As1 La2 O2 Sb1 Zn2 (space group P4mm), under biaxial strain of +2.4% in the (001) plane by GAM → volume 22.1 Å³ per atom
Al1 Li1 Se2 (space group P-3m1) by r2SCAN → volume 18.6 Å³ per atom
Cr3 S5 Se1 V1 (space group P1) by r2SCAN (remark: not the ground state) → volume 18.1 Å³ per atom
Cd1 Ni6 V1 (space group P4/mmm) by N12 → volume 11.6 Å³ per atom
Ag2AlF5 (space group Immm) by PET-MAD-S 1.6 (machine-learned potential) → volume 12.9 Å³ per atom
Cu2 Hg2 S5 Sc2 Te1 (space group P1) by PBEsol → volume 23.1 Å³ per atom
Ge1 Ir1 V6 (space group Pm-3) by rVV10 → volume 13.8 Å³ per atom
Ti3Pt2NiGa3 (space group P-62m) by PET-OMat-S (machine-learned potential) → volume 15.2 Å³ per atom
Zr6AgIn (space group Pm-3) by PBEsol → volume 21.0 Å³ per atom
beta-GaN, under biaxial strain of +1.2% in the (110) plane by r2SCAN → volume 11.6 Å³ per atom [experimental value: unstrained GaN (P63mc): volume 11.52 Å³/atom (diffraction)]
MgCN2 (space group R-3m) by PBEsol → volume 10.9 Å³ per atom
In1 N6 Sc1 W2 (space group Pm) by HSEsol → volume 13.8 Å³ per atom